DFT results

Calculations on orthorhombic Y2Sc5InN8 (Cmmm, orthorhombic) (strained +0.75% in shear between [010] and [001]) with PET-OMat-S (machine-learned potential) yield an energy relative to the unstrained structure of 0.287 meV per atom and a shear stress of 0.963 GPa.
With PBEsol, we obtain for orthorhombic EuZnSi (Immm, orthorhombic) a net magnetic moment μ of 2.3 μB/atom.
With HSE06, we obtain for rhombohedral YAlN2 (R-3m, rhombohedral) a calculated direct band gap of 2.115 eV.
Calculations on a nanosheet of Cd2AsBr (+0.8% in-plane uniaxial strain perpendicular to the shortest lattice vector) with PBE (remark: doubtful: the k-mesh, or the interpolation on it, may be too coarse) yield an energy relative to the unstrained structure of -0.119 meV per atom and an in-plane uniaxial stress (+ tensile, − compressive) of 0.085 N/m.
Calculations on Lu2AgTl (Fm-3m) (at 4.5 GPa) with r2SCAN (remark: doubtful: the pseudopotential, basis or grid may have caused an error) yield a lowest zone-centre optic mode frequency (negative when imaginary) of 74.76 cm-1.
Calculations on tetragonal Ti2Ru4IrAl3 (P4mm, tetragonal) with PBEsol yield a cell length a of 3.015 Å, a length of lattice vector c of 14.97 Å, a crystallographic density Dx of 9.431 g/cm3, a mean nearest-neighbour (NN) spacing of 2.587 Å, a smallest first-neighbour distance of ruthenium of 2.561 Å and a maximum first-shell Ru–neighbour separation r_max of 2.625 Å.
Calculations on NiAs-type CrTe (FM spin arrangement) with LDA (remark: doubtful: it includes the strain energy of another functional's geometry) yield a heat of formation of 0.3 eV/atom.
With PBEsol, we obtain for trigonal MnPdTe2 (P-3m1, trigonal) a DOS within ~0.2 eV of EF of 0.529 states/eV per atom, a spin polarization P close to the Fermi level of 13.40 % and a maximum local spin moment of 3.494 μ_B.
With SevenNet-0 (machine-learned potential), we obtain for tetragonal NbRuCoAl (P4mm, tetragonal) ((001) in-plane biaxial strain of -0.8%) (remark: doubtful: it relaxed to a cell whose proportions differ from the given one's by over 8%) a lowest zone-centre optic mode frequency (negative when imaginary) of 89.21 cm-1.
With GW (G₀W₀@PBEsol), we obtain for WO3 (Pm-3m) a calculated direct band gap of 2.224 eV. In the lab, WO3 (P21/c) shows a smallest direct gap of 3.5 eV (direct optical gap, photoelectrochemical).
Calculations on orthorhombic PdNi4Si10 (Immm, orthorhombic) with PBE yield a V/N of 14 Å^3/atom.
Calculations on tetragonal Ga2PSb (P4/mmm, tetragonal) with MS2 yield a DOS within ~0.2 eV of EF of 0.528 states/eV per atom and an average Fermi velocity of 8.130 10⁵ m/s.
With BLYP, we obtain for FePtCo6 (P4/mmm) a net magnetic moment μ of 1.6 μB/atom.
Calculations on B2 TiZn (Pm-3m, cubic) with MACE-MPA-0 (machine-learned potential) yield a Voigt–Reuss–Hill shear modulus of 53.95 GPa, a Young's modulus (Voigt–Reuss–Hill average) of 138.6 GPa, a C11 of 131.6 GPa, a C12 of 95.05 GPa, a C44 of 107.1 GPa and a νH of 0.285.
With LDA, we obtain for beta-Ge3N4 (remark: doubtful: it includes the strain energy of another functional's geometry) a heat of formation of -0.5 eV/atom. Experimentally, Ge3N4 (phase not stated) has a formation enthalpy of -65.3 kJ/mol (298 K).
With HSE06@PBE, we obtain for HfSi5N8 (I-4) a calculated bandgap of 4.8 eV.
Calculations on W3MoO12 (Cm) (-1.2% uniaxial strain along [100]) with r2SCAN yield an energy relative to the unstrained structure of 1.128 meV per atom and a σ_uniaxial (tensile > 0) of -2.068 GPa.
With GFN1-xTB (tight binding), we obtain for rhombohedral WS2 ((10-10) in-plane biaxial strain of +1%) a lowest zone-centre optic mode frequency (negative when imaginary) of 306.2 cm-1.
Calculations on cubic BaSrZr2O6 (Fm-3m, cubic) (strained +1.12% in shear between [110] and [001]) with PET-OMAD-S (machine-learned potential) yield an energy relative to the unstrained structure of 0.428 meV per atom and a shear stress of 0.846 GPa.
Calculations on InGa3N4 (P3m1) with PBE+D4 yield a calculated direct band gap of 0.682 eV. In experiments on InGa3N4 (alloy, P63mc), the band gap is 2.55 eV (film, 105 nm, 295 K, optical transmission).
Calculations on defect stannite ZnIn2Se4 (I-42m) with HSE06@PBE yield a calculated direct band gap of 1.583 eV. Experiment gives ZnIn2Se4 (I-42m) a band gap of 2.0 eV (film, 295 K, optical absorption).
Calculations on monoclinic ZnCr2O2Se2 (Cm, monoclinic) (↑↓↑↓ spin stacking of (010) planes) with PBEsol yield a calculated bandgap of 0.3 eV.
Calculations on orthorhombic Ga3Al2Sb5 (Imm2, orthorhombic) with r2SCAN yield a heat of formation of -0.2 eV/atom.
Calculations on monoclinic AuNi3Sn4 (C2/m, monoclinic) with r2SCAN (remark: doubtful: it includes the strain energy of another functional's geometry) yield a heat of formation of -0.2 eV/atom.